Computed values

crystal  space group  case  theory  result  expt.
FeGe2F6  P-1  -3% biaxial strain in the (001) plane  r2SCAN+rVV10  cell parameter a 4.867 Å; lattice constant b 4.892 Å; unit-cell parameter c 5.988 Å; calculated density 3.989 g/cm3; average nearest-neighbor distance ⟨d_NN⟩ 1.883 Å; minimum first-shell coordination distance d_min of Fe 2.003 Å  -
C4H8N2O4  C2/m  at 4 GPa  HSE06+D3  cell parameter a 8.146 Å; lattice constant b 10.26 Å; calculated density 1.684 g/cm3; average nearest-neighbor distance ⟨d_NN⟩ 1.121 Å; minimum first-shell coordination distance d_min of N 1.027 Å; longest N–X distance (X = first-shell neighbor) 1.030 Å  C4H8N2O4 (C2/m): a = 8.205, b = 10.506, c = 4.146 Å (X-ray diffraction, on the paper's own axes)
C10H4N2S2  P21/c  +1% biaxial strain in the (010) plane  r2SCAN+D3(BJ)  cell parameter a 3.859 Å; lattice constant b 9.652 Å; unit-cell parameter c 11.90 Å; calculated density 1.622 g/cm3; average nearest-neighbor distance ⟨d_NN⟩ 1.238 Å; minimum first-shell coordination distance d_min of S 1.707 Å  C10H4N2S2 (P21/c): a = 3.908, b = 9.883, c = 12.009 Å (single crystal, 293 K, single-crystal X-ray diffraction, on the paper's own axes)
Pb3CdSe4  P4/mmm  -3% uniaxial strain along [110]  r²SCAN  cell parameter a 4.258 Å; unit-cell parameter c 12.09 Å; calculated density 7.958 g/cm3; average nearest-neighbor distance ⟨d_NN⟩ 2.905 Å; minimum first-shell coordination distance d_min of Cd 2.835 Å; longest Cd–X distance (X = first-shell neighbor) 3.061 Å  -
Sr3MoO6  C2/m  -1.5% uniaxial strain along [010]  HSE06  cell parameter a 10.09 Å; lattice constant b 5.809 Å; unit-cell parameter c 5.997 Å; calculated density 5.139 g/cm3; average nearest-neighbor distance ⟨d_NN⟩ 2.082 Å; minimum first-shell coordination distance d_min of Mo 1.909 Å  -
Ba6Ni5O15  R32  -  r²SCAN  cell parameter a 9.931 Å; unit-cell parameter c 12.72 Å; calculated density 6.222 g/cm3; average nearest-neighbor distance ⟨d_NN⟩ 2.033 Å  a = 9.889, c = 12.867 Å (single crystal, single-crystal X-ray diffraction)
FePbGe  Ima2  -  r²SCAN  cell parameter a 5.246 Å; lattice constant b 6.634 Å; unit-cell parameter c 6.520 Å; calculated density 9.826 g/cm3; average nearest-neighbor distance ⟨d_NN⟩ 2.700 Å  -
C14H8N2Se3  Pca2_1  at 4 GPa  HSE06+D3  cell parameter a 14.62 Å; lattice constant b 12.27 Å; unit-cell parameter c 6.188 Å; calculated density 2.639 g/cm3; average nearest-neighbor distance ⟨d_NN⟩ 1.240 Å; minimum first-shell coordination distance d_min of N 1.321 Å  C14H8N2Se3 (Pca21): a = 16.166, b = 12.751, c = 6.638 Å (296 K, diffraction, on the paper's own axes)
Ti4CuNi  P4/mmm  -  r²SCAN  cell parameter a 2.962 Å; unit-cell parameter c 10.14 Å; calculated density 5.852 g/cm3; average nearest-neighbor distance ⟨d_NN⟩ 2.645 Å; minimum first-shell coordination distance d_min of Ni 2.599 Å; longest Ni–X distance (X = first-shell neighbor) 2.599 Å  -
Cr2OSeBr2  Pmmn  at 1 GPa  r2SCAN+rVV10  cell parameter a 3.383 Å; lattice constant b 4.710 Å; unit-cell parameter c 15.15 Å; calculated density 4.934 g/cm3; average nearest-neighbor distance ⟨d_NN⟩ 2.309 Å; ⟨d_NN⟩ (Se site, 4-fold coordination) 2.398 Å  -
Mo2AlN  P63/mmc  +1% biaxial strain in the (11-20) plane  r²SCAN  cell parameter a 2.847 Å; unit-cell parameter c 14.81 Å; calculated density 7.516 g/cm3; average nearest-neighbor distance ⟨d_NN⟩ 2.316 Å; minimum first-shell coordination distance d_min of N 2.156 Å; longest N–X distance (X = first-shell neighbor) 2.175 Å  -
WRu2Ni3Al4  P4mm  +1% uniaxial strain along [110]  r²SCAN  cell parameter a 2.946 Å; unit-cell parameter c 14.71 Å; calculated density 8.719 g/cm3; average nearest-neighbor distance ⟨d_NN⟩ 2.517 Å; minimum first-shell coordination distance d_min of Ni 2.465 Å; longest Ni–X distance (X = first-shell neighbor) 2.946 Å  -